hybrid DFT (HSE06) predicts that LiBeSb (space group P63mc, #186) has a calculated least direct gap of 1.70 eV, a density of 4.57 g/cm³ and an energy above competing phases of 18 meV/atom.

DFT (r2SCAN) predicts that Ba3Ge4Ta6O26 (space group P-62m, #189) has a calculated least direct gap of 3.55 eV.

hybrid DFT (HSE06) gives KScTe2 (space group P3m1) a calculated least direct gap of 2.18 eV.

Measurements on In0.5Ga0.5P (R3m) find a band gap of 1.85 eV (CuPt-ordered, 298 K, ordered alloy, smallest gap observed). hybrid DFT (HSE06) predicts that CuPt-type In0.5Ga0.5P has a calculated least direct gap of 1.49 eV.

hybrid DFT (HSE06) predicts that CsSnF3 (space group Pm-3m, #221) has a calculated least direct gap of 2.20 eV.

hybrid DFT (HSE06) predicts that α-MgH2 (space group P42/mnm) has a calculated least direct gap of 5.79 eV.

r²SCAN+rVV10 predicts that CsYCdTe3 (space group Cmcm, #63) has a calculated least direct gap of 1.91 eV.

hybrid DFT (HSE06) predicts that Bi2SnS4 (space group R-3m, #166) has a calculated least direct gap of 1.27 eV.

Experiment gives Cu2WS4 (I-42m) an optical gap of 2.1 eV (roughly, at an unstated temperature, by diffuse reflectance, on a powder). HSE06+D3 predicts that I-Cu2WS4 (space group I-42m, #121) has a calculated least direct gap of 2.66 eV, a calculated band gap with spin-orbit coupling of 2.24 eV, a density of 5.17 g/cm³ and an energy above competing phases of 112 meV/atom.

hybrid DFT (HSE06) predicts that LiCrS2 (space group I41/amd, #141) has a calculated least direct gap of 1.64 eV.

Measurements on RbH (Fm-3m) find an optical gap of 4.91 eV (at an unstated temperature, by optical transmission). hybrid DFT (HSE06) gives RbH (space group Pm-3m) a calculated least direct gap of 4.30 eV.

DFT (r2SCAN) gives Rb3Lu2(AsO4)3 (space group P-1) a calculated least direct gap of 4.69 eV.

hybrid DFT (HSE06) gives ordered LuOI0.5Br0.5 (space group P4/nmm, #129) a calculated least direct gap of 4.55 eV.

hybrid DFT (HSE06) predicts that Tl2Sr2(CO3)3 (space group I213, #199) has a calculated least direct gap of 4.85 eV and a calculated band gap with spin-orbit coupling of 4.56 eV.

hybrid DFT (HSE06) predicts that Li2Mg2O3 (space group P-3m1, #164) has a calculated least direct gap of 6.11 eV, a density of 3.00 g/cm³ and an energy above competing phases of 192 meV/atom.

hybrid DFT (HSE06) predicts that Ba2LaVO6 (space group Cmc21, #36) has a calculated least direct gap of 4.36 eV.

hybrid DFT (HSE06) gives VO2(OH) (space group Cc, #9) a calculated least direct gap of 2.51 eV.

HSE06+D3 gives ScHBrF (space group Cmc21, #36) a calculated least direct gap of 4.44 eV, a density of 4.07 g/cm³ and an energy above competing phases of 137 meV/atom.

hybrid DFT (HSE06) predicts that CaMgSn2P4 (space group I-4, #82) has a calculated least direct gap of 1.94 eV.

hybrid DFT (HSE06) gives Rb2TlAsF6 (space group Fm-3m, #225) a calculated least direct gap of 3.42 eV.

hybrid DFT (HSE06) predicts that Zn5O4Cl2 (space group P-4m2, #115) has a calculated least direct gap of 2.72 eV.

Experiment gives LiAsSe2 (Cc) an optical gap of 1.06 eV (at an unstated temperature). hybrid DFT (HSE06) predicts that β-LiAsSe2 has a calculated least direct gap of 1.49 eV, a density of 4.38 g/cm³ and an energy above competing phases of -4 meV/atom.

DFT (r2SCAN) predicts that Cu4TiTe4 (space group P-43m, #215) has a calculated least direct gap of 1.20 eV.

DFT (r2SCAN) gives G-type La2Si2O7 a calculated least direct gap of 5.54 eV.

hybrid DFT (HSE06) gives KNaS2O3 (space group P-3m1, #164) a calculated least direct gap of 4.69 eV and a density of 2.11 g/cm³.

DFT (r2SCAN) predicts that Rb2Ba2CeO5 (space group C2, #5) has a calculated least direct gap of 2.43 eV.

hybrid DFT (HSE06) gives chalcopyrite MgSnP2 a calculated least direct gap of 2.10 eV.

hybrid DFT (HSE06) gives CsNb2O5(OH) (space group Cc, #9) a calculated least direct gap of 4.83 eV.

hybrid DFT (HSE06) gives Cs2(CN)(N3) (space group Pnma) a calculated least direct gap of 5.64 eV.

hybrid DFT (HSE06) predicts that LiAuF6 (space group R-3, #148) has a calculated least direct gap of 4.29 eV.

HSE06+D3 gives K5(NO2)(OH)4 (space group P1, #1) a calculated least direct gap of 2.75 eV, a density of 2.19 g/cm³ and an energy above competing phases of 39 meV/atom.

DFT (r2SCAN) predicts that Li4ZnSeS2 (space group I-4m2, #119) has a calculated least direct gap of 3.01 eV.